crystal; symmetry; case; functional; remark; result; experiment
MnFe2Si; Fm-3m; -; LDA; -; "near-Fermi-level density of states (DOS, window half-width ≈ 0.2 eV) 1.019 states/eV per atom; spin polarization around the Fermi energy 95.42 %; highest spin magnetic moment among all atomic sites 2.265 Bohr magnetons"; -
(111)-oriented Cu3Au-type LiAu3 surface; -; 4.6 Å thick film; MS2; -; electron work function 4.91 eV; -
WMoS4; P-6m2; -; PBE0@PBE; -; "calculated largest spacing between adjacent energy levels near the Fermi level 1.943 eV; calculated gap between the highest occupied and lowest unoccupied levels 1.943 eV"; WMoS4 (alloy, P63/mmc): band gap = 1.4 eV (photoluminescence at ambient conditions)
TiNiSi4; R-3m; Si_Ti^{0} defect, calculated in a cell of 24 atoms; PBE; -; near-Fermi-level density of states (DOS, window half-width ≈ 0.4 eV) 0.357 states/eV per atom; -
MgSnAs2; R3m; -; SevenNet-l3i5 (machine-learned potential); without LO-TO splitting; highest-frequency Γ mode without LO–TO splitting 272 cm⁻¹; -
bunsenite (NiO); -; (001) surface plane, 8.4 Å thick film; vdW-DF-cx; not the ground state; "near-Fermi-level density of states (DOS, window half-width ≈ 0.2 eV) 0.814 states/eV per atom; spin polarization around the Fermi energy -10.51 %; highest spin magnetic moment among all atomic sites 1.323 Bohr magnetons"; -
Cd3F2Br2Cl2; Fmmm; -; r²SCAN; -; V/N 28.6 Å³/atom; -
WMoTe4; Pmma; sheet, 1 layer; HSE06@PBE; -; calculated direct band gap 1.618 eV; -
atokite (Pd3Sn); -; (111) surface plane, 9.2 Å thick film; SCAN; -; electron work function 4.81 eV; -
ordered W0.5Mo0.5O3; Pm; sheet, 2-layer-thick film; r²SCAN+rVV10; doubtful; electron affinity 8.31 eV; -
GeBiSbTe4; R3m; sheet, 1 monolayer; rev-vdW-DF2; -; IP 5.26 eV; -
PbCdSSe; R3m; -; PBEsol; -; "calculated largest spacing between adjacent energy levels near the Fermi level 0.503 eV; calculated gap between the highest occupied and lowest unoccupied levels 0.503 eV"; -